Calculated properties

cubic Laves phase HoPt2 by optB86b-vdW → ΔH_f -1.13 eV/atom
cubic Ba4Cu3Ge20 (Pm-3n) by revPBE+D3 → mean atomic volume 22.3 Å3/atom [measured: volume = 22.53 Å³/atom (diffraction)]
CaMg2 (P63/mmc) by AM05 → ΔH_f -0.12 eV/atom [measured: formation enthalpy = -0.139 eV/atom (Laves phase, 298 K, Sn solution calorimetry)]
calcite-type gallium borate (R-3c) by BLYP → mean atomic volume 9.2 Å3/atom [measured: volume = 8.53 Å³/atom (100 K, diffraction)]
spinel-type potassium tetracyanozincate by HSE06+D3 → calculated bandgap energy 7.83 eV
foordite tin niobate by rev-vdW-DF2 → mean atomic volume 13.1 Å3/atom [measured: volume = 12.87 Å³/atom (diffraction)]
Heusler Rh2MnSn by r²SCAN → ΔH_f -0.59 eV/atom
delta-NaAsSe2 by vdW-DF2 → a 6.083 Å, cell length b 24.974 Å, lattice parameter c 12.210 Å [measured: a = 5.83, b = 24.27, c = 11.82 Å (diffraction, on the paper's own axes)]
rock-salt BaSe (Fm-3m) by r2SCAN+D3 (remark: without LO-TO splitting) → highest phonon wavenumber at q = 0 (without LO–TO splitting) 110 1/cm [measured: highest zone-centre phonon = 100 cm⁻¹ (infrared reflection TO mode)]
orthorhombic rubidium tetrachlorocuprate (Rb2CuCl4) (Cmce) by PBE (remark: in its own antiferromagnetic order) → net magnetization 0.00 μB/atom
Cs2In2(Te4O10)(TeO3)2 (P-1) by r2SCAN0 → mean atomic volume 18.2 Å3/atom [measured: volume = 17.95 Å³/atom (298 K, diffraction)]
ZrB12 (Fm-3m) by r2SCAN+D3 → a 7.367 Å [measured: a = 7.408 Å (cubic)]